DFT results

LaSc2Al3 in P4/mmm by LDA → cell volume per atom 20.6 A^3/atom
LiAgTa2O6 in R3 by HSE06 → cell volume per atom 11.6 A^3/atom
antifluorite magnesium silicide by vdW-DF-C09 → cell volume per atom 21.5 A^3/atom; vs measured: volume 21.22 Å³/atom (diffraction)
Sr4Sn4AsP3 in Cm by PBEsol → cell volume per atom 27.7 A^3/atom
GaBP2 in Pmc21 by MS1 → cell volume per atom 15.5 A^3/atom
SnSi3 in Pmma, -2% axial strain in the [001] direction by PBEsol → cell volume per atom 22.9 A^3/atom
Hf2GaSb3 in P-4m2, at 4.5 GPa by PBEsol → cell volume per atom 20.7 A^3/atom
thallium phosphide (TlP) in I4/m, at 1 gigapascals by r²SCAN → cell volume per atom 26.1 A^3/atom
Cu3Sn in Pm-3m by PET-OMat-S (machine-learned potential) → cell volume per atom 14.5 A^3/atom; vs measured: Cu3Sn (Cmcm): volume 14.27 Å³/atom (293 K, diffraction)
Ca2AgO6I in R3, +3% axial strain in the [1-100] direction by MACE-MPA-0+D3(BJ) (machine-learned potential) → cell volume per atom 14.3 A^3/atom
Hg4SSeTe2 in I-42m by PBEsol → cell volume per atom 30.6 A^3/atom
MgCdS2 in R3m, at 1.5 gigapascals by PET-MAD-S 1.6+D3(BJ) (machine-learned potential) → cell volume per atom 23.1 A^3/atom